Compound; Symmetry; System; Functional; Remark; Result; lab value
ordered In₀.₂Al₀.₈P₀.₈As₀.₂; I4̄, No. 82; -; DFT (PBEsol); -; "harmonic mean of the directional hole effective masses 0.296 mₑ; Hill-averaged shear modulus G_H 41.56 GPa; isotropic Young's modulus in the Voigt–Reuss–Hill (VRH) scheme 106.2 GPa; C11 126.3 GPa; C12 51.43 GPa"; -
KIBr₂; R3̄m, No. 166; -; PBEsol+D3; -; harmonic mean of the directional hole effective masses 1.690 mₑ; -
ordered AlAs₀.₇₅Sb₀.₂₅; R3m, No. 160; -2% strain applied along the [0001] axis; r2SCAN meta-GGA; -; "harmonic mean of the directional hole effective masses 0.281 mₑ; strain energy 3.979 meV atom⁻¹; σ_uniaxial (tensile > 0) -2.595 GPa"; -
MgZn₅S₄Se₂; P3m1, No. 156; at p = 3 GPa; BLYP; -; harmonic mean of the directional hole effective masses 0.426 mₑ; -
MoO3-II; P21/m; +1.5% shear strain between [100] and [010]; vdW-DF-C09; doubtful; harmonic mean of the directional hole effective masses 1.634 mₑ; -
cubic pyrochlore calcium pyrotantalate; -; -0.8% strain applied along the [111] axis; r2SCAN meta-GGA; -; "harmonic mean of the directional hole effective masses 1.693 mₑ; strain energy 0.841 meV atom⁻¹; σ_uniaxial (tensile > 0) -2.301 GPa"; -
Ag2AuGaF6; C2/m; -; DFT (PBEsol); doubtful; harmonic mean of the directional hole effective masses 2.031 mₑ; -
K2Sb2SSe3; P1; at 2 GPa; DFT (PBEsol); -; harmonic mean of the directional hole effective masses 0.479 mₑ; -
PtSeO₄; Cmcm, No. 63; at p = 7.5 GPa; r2SCAN+rVV10; -; harmonic mean of the directional hole effective masses 1.962 mₑ; -
CaNiO₃; P6₃mc, No. 186; -; HLE17; -; harmonic mean of the directional hole effective masses 1.989 mₑ; -
ordered Zn₀.₅Cd₀.₅S₀.₅Se₀.₂₅Te₀.₂₅; Ama2, No. 40; -; LAK; -; harmonic mean of the directional hole effective masses 0.332 mₑ; -
chalcopyrite copper gallium ditelluride; -; +1.5% strain applied along the [100] axis; TASK; -; harmonic mean of the directional hole effective masses 0.224 mₑ; CuGaTe2 (I-42d): hole mass = 0.65 m_e (powder, doped, 300 K, density-of-states mass from measured Seebeck and Hall data)
Na₆AsPS₈; Pm, No. 6; -2% strain applied along the [001] axis; r2SCAN meta-GGA; doubtful; harmonic mean of the directional hole effective masses 2.626 mₑ; -
LiSnNO; Pmmn; -; DFT (PBEsol); doubtful; harmonic mean of the directional hole effective masses 0.790 mₑ; -
nitronium nitrate (nitric anhydride); P6₃/mmc, No. 194; -; HSE06+D3; doubtful; harmonic mean of the directional hole effective masses 3.684 mₑ; -
ordered Ga₀.₆Al₀.₄P₀.₈As₀.₂; R3m, No. 160; constrained to the Ga₃Al₂P₄Sb lattice; DFT (PBEsol); -; harmonic mean of the directional hole effective masses 0.213 mₑ; -